First-principles data

- C14 YOs2, hafnium substitutional on yttrium (Hf_Y), 8.33% Hf-doped: DFT-r2SCAN mean density of states in a window of roughly ±0.4 eV centred on E_F 0.865 states/eV per atom
- CuRh2O4 in Fd-3m: DFT-PBEsol mean density of states in a window of roughly ±0.4 eV centred on E_F 0.646 states/eV per atom, spin polarization around the Fermi energy -24.94 %, highest spin moment of any atom 0.208 μ_B; vs experiment: CuRh2O4 (I41/amd): ordered moment 0.56 μB (for Cu, reduced by quantum fluctuations, at 4 K, by neutron diffraction, on a powder)
- Si3CGe2 in P3m1, P substituting for Ge (site 2 of 2), 12.5% P: DFT-PBE mean density of states in a window of roughly ±0.4 eV centred on E_F 0.182 states/eV per atom
- Ti2Pd3 in Cmcm: DFT-r2SCAN mean density of states in a window of roughly ±0.4 eV centred on E_F 0.770 states/eV per atom
- Th2AlH4 in I4/mcm, neutral vacancy on the aluminum sublattice (V_Al), 42 atoms per supercell: DFT-r2SCAN mean density of states in a window of roughly ±0.4 eV centred on E_F 0.322 states/eV per atom
- HfGe2 in Cmcm: DFT-PBEsol mean density of states in a window of roughly ±0.4 eV centred on E_F 0.295 states/eV per atom
- MoAs in I41md, +0.5% biaxial strain in the (001) plane: WC mean density of states in a window of roughly ±0.4 eV centred on E_F 0.659 states/eV per atom
- Co3Cu3Sn2 in Pmm2: rSCAN mean density of states in a window of roughly ±0.4 eV centred on E_F 0.612 states/eV per atom, spin polarization around the Fermi energy -46.44 %, highest spin moment of any atom 1.489 μ_B
- briartite (Cu2FeGeS4): DFT-PBE (remark: not the ground state) mean density of states in a window of roughly ±0.4 eV centred on E_F 0.319 states/eV per atom, spin polarization around the Fermi energy -48.63 %, highest spin moment of any atom 2.994 μ_B; vs experiment: ordered moment 3.5 μB (for Fe, 4.2 K, powder neutron diffraction)
- ordered PtS0.4Se1.6 in C2/m: PBE+D3(BJ) mean density of states in a window of roughly ±0.4 eV centred on E_F 0.236 states/eV per atom
- HfZr2TiSi4 in Pm, neutral Hf vacancy, 32-atom cell: DFT-PBE mean density of states in a window of roughly ±0.4 eV centred on E_F 0.425 states/eV per atom
- Ti2CN in R-3m: r²SCAN+D3(BJ)-ATM+SOC mean density of states in a window of roughly ±0.4 eV centred on E_F 0.305 states/eV per atom
- B1 YSe, sulfur substitutional on selenium (S_Se), 1 in every 16 substituted: DFT-r2SCAN mean density of states in a window of roughly ±0.4 eV centred on E_F 0.492 states/eV per atom
- Sn2Cu5Te7 in C2, indium substitutional on copper (In_Cu) (site 2 of 3), 10% In-doped: DFT-r2SCAN mean density of states in a window of roughly ±0.4 eV centred on E_F 0.186 states/eV per atom
- Ti4AlSi3 in I4/mmm, arsenic substitutional on silicon (As_Si) (next to 4 Si and 8 Ti), 16.7% As-doped: revPBE mean density of states in a window of roughly ±0.4 eV centred on E_F 0.635 states/eV per atom
- ZrNbC2 in R-3m: rSCAN mean density of states in a window of roughly ±0.4 eV centred on E_F 0.290 states/eV per atom